{"formula": "AlGa2In2N6Sc", "sg": "Cm, no. 8", "case": "uniaxial [001] strain of +0.5%", "xc": "DFT (PBEsol)", "cell volume per atom [Å³ per atom]": 13.0}
{"formula": "O6Sr2TiZr", "sg": "P4/mcc, no. 124", "xc": "DFT (PBE)", "cell volume per atom [Å³ per atom]": 13.4}
{"formula": "cubic cadmium selenide", "sg": "F-43m, no. 216", "experiment": "CdSe (P63mc): volume 28.05 Å³/atom (diffraction)", "xc": "r2SCAN meta-GGA", "cell volume per atom [Å³ per atom]": 28.7}
{"formula": "half-Heusler NiSiTi", "experiment": "NiSiTi (Pnma): volume 13.19 Å³/atom (diffraction)", "xc": "DFT (PBEsol)", "cell volume per atom [Å³ per atom]": 14.0}
{"formula": "HfN5Nb2Zr2", "sg": "I4mm, no. 107", "xc": "DFT (PBEsol)", "cell volume per atom [Å³ per atom]": 11.2}
{"formula": "Ag3PO4 (silver(I) phosphate)", "sg": "C2/c, no. 15", "experiment": "Ag3PO4 (P-43n): volume 13.68 Å³/atom (diffraction)", "xc": "DFT (PBE)", "cell volume per atom [Å³ per atom]": 14.5}
{"formula": "Al2BN3", "sg": "P3m1, no. 156", "case": "at 9 GPa", "xc": "WC", "cell volume per atom [Å³ per atom]": 8.7}
{"formula": "MgO4Zn3", "sg": "Amm2, no. 38", "case": "(010) biaxial strain, ε = -1.2%", "xc": "rigid-ion Morse (force field)", "cell volume per atom [Å³ per atom]": 12.1}
{"formula": "CaO6PbSn2", "sg": "P4/mmm, no. 123", "case": "at 8 GPa", "xc": "DFT (PBEsol)", "cell volume per atom [Å³ per atom]": 12.7}
{"formula": "Pb2ZrTiO6 (PZT 50/50)", "sg": "P4mm, no. 99", "xc": "MACE-MPA-0+D3(BJ) (machine-learned potential)", "cell volume per atom [Å³ per atom]": 14.0}
{"formula": "B7N8Sc", "sg": "Amm2, no. 38", "xc": "rev-vdW-DF2", "cell volume per atom [Å³ per atom]": 9.1}
{"formula": "BeAu4Se6", "sg": "R-3m", "xc": "MACE-MPA-0 (machine-learned potential)", "cell volume per atom [Å³ per atom]": 26.8}
{"formula": "wolframite-type magnesium tungsten oxide", "case": "(100) biaxial strain, ε = +1.6%", "experiment": "unstrained MgWO4 (P2/c): volume 10.98 Å³/atom (diffraction)", "xc": "r2SCAN meta-GGA", "cell volume per atom [Å³ per atom]": 11.1}
{"formula": "CuO2Pb", "sg": "P4/mmm, no. 123", "xc": "AM05", "cell volume per atom [Å³ per atom]": 13.4}
{"formula": "FeCoPdCu", "sg": "Pmmm", "xc": "EAM (force field)", "remark": "doubtful: it relaxed to a cell whose proportions differ from the given one's by over 8%", "cell volume per atom [Å³ per atom]": 12.5}
{"formula": "Ba3Nb2O9Sn", "sg": "Cmmm, no. 65", "xc": "DFT (PBE)", "cell volume per atom [Å³ per atom]": 14.2}